[r2SCAN+rVV10] barium cobalt oxide BaCoO₂ [Cmcm, no. 63]: cell volume per atom = 16.0 Å³ per atom; vs lab value: BaCoO2 (P3121): volume = 16.62 Å³/atom (diffraction)
[r²SCAN] Ir₄Pd₂In₅Ga intermetallic [I4/mmm, no. 139]: cell volume per atom = 16.5 Å³ per atom
[GFN1-xTB (tight binding)] GaAl₂P₂As [P3m1, no. 156], under 1 GPa pressure: cell volume per atom = 21.6 Å³ per atom
[r2SCAN+D3(BJ)] Sc₃InO₄Cl₂Br₂ [Fmm2, no. 42]: cell volume per atom = 19.6 Å³ per atom
[HSE12] CsRb₅Cl₂Br₄ [C2/m, no. 12]: cell volume per atom = 41.4 Å³ per atom
[r2SCAN+D3(BJ)-ATM] yttrium scandium aluminum oxide Y₂ScAlO₆ [C2/m, no. 12]: cell volume per atom = 11.2 Å³ per atom
[HSE06] GaAlNP [R3m, no. 160], (0001)-plane biaxial strain: +1%: cell volume per atom = 15.7 Å³ per atom
[PET-MAD-S 1.6 (machine-learned potential)] magnesium rhodium germanide Mg₃Rh₃Ge [R3̄m, no. 166]: cell volume per atom = 15.9 Å³ per atom
[SOGGA] zinc-blende ZnSe [F-43m]: cell volume per atom = 22.2 Å³ per atom; vs lab value: volume = 22.76 Å³/atom (diffraction)
[r²SCAN] CoBi2O6 [P-31m]: cell volume per atom = 12.6 Å³ per atom
[TM] C15 ZrCo₂ [Fd3̄m, no. 227], uniaxial strain ∥ [001]: +1.6%: cell volume per atom = 13.3 Å³ per atom; vs lab value: unstrained ZrCo2 (Fd-3m): volume = 13.89 Å³/atom (diffraction)
[GGA-PBEsol] sodium bismuth tantalum oxide NaBi₂TaO₆ [R3, no. 146], (101̄0)-plane biaxial strain: -1.5%: cell volume per atom = 14.0 Å³ per atom
[rev-vdW-DF2] rubidium potassium lanthanum bromide RbK₂LaBr₆ [R3, no. 146]: cell volume per atom = 41.4 Å³ per atom
[GGA-PBEsol] titanium gallium silicide Ti₆GaSi [Pm3̄, no. 200]: cell volume per atom = 15.4 Å³ per atom
[PBEsol+D3(BJ)] AuAlS2 [P42/m]: cell volume per atom = 22.5 Å³ per atom
[SevenNet-l3i5 (machine-learned potential)] PtAu₃ intermetallic [C2/m, no. 12], (001)-plane biaxial strain: +1.2%: cell volume per atom = 17.5 Å³ per atom
[HISS] Cu3Au-type Pt₃Sn: cell volume per atom = 16.0 Å³ per atom; vs lab value: volume = 16.00 Å³/atom (diffraction)
[EAM (force field)] PdCo8 [I4/mmm]: cell volume per atom = 11.7 Å³ per atom
[HSE06] WTiZrSnS₈ [P1̄, no. 2]: cell volume per atom = 22.2 Å³ per atom
[rev-vdW-DF2] Ta₅W intermetallic [Cmmm, no. 65]: cell volume per atom = 17.6 Å³ per atom
[GGA-PBEsol] Ba3SSe2 [P-3m1]: cell volume per atom = 33.9 Å³ per atom
[N12] magnesium cadmium zinc oxide Mg₂CdZnO₄ [R3̄m, no. 166], under 10 GPa pressure: cell volume per atom = 9.6 Å³ per atom
[HSE06] silver copper aluminum selenide AgCuAl₂Se₄ [I4̄2m, no. 121]: cell volume per atom = 23.2 Å³ per atom
[r²SCAN] double perovskite K₂LiAlH₆: cell volume per atom = 11.8 Å³ per atom
[MACE-MPA-0+D3(BJ) (machine-learned potential)] potassium scandium indium oxide K₂ScInO₄ [P2/m, no. 10]: cell volume per atom = 14.2 Å³ per atom
[LDA] Au₂In intermetallic [Fd3̄m, no. 227]: cell volume per atom = 19.2 Å³ per atom
[GGA-PBEsol] SrCa₂NAs [P4/mmm, no. 123]: cell volume per atom = 22.5 Å³ per atom
[PET-OMAD-S (machine-learned potential)] anti-K2NiF4-type Ca₄P₂O: cell volume per atom = 21.1 Å³ per atom
[PET-MAD-S 1.6 (machine-learned potential)] TiTaMnNi [F-43m], +1% biaxial strain in the (001) plane: cell volume per atom = 13.7 Å³ per atom
[HSE06] GaBi [Fm-3m]: cell volume per atom = 26.0 Å³ per atom
[PET-OMat-S+D3(BJ) (machine-learned potential)] InAl3P4 [P-4m2], at 1 GPa: cell volume per atom = 21.2 Å³ per atom
[PET-OMAD-S+D3(BJ) (machine-learned potential)] Cs2TiI2Br4 [I4/mmm]: cell volume per atom = 32.6 Å³ per atom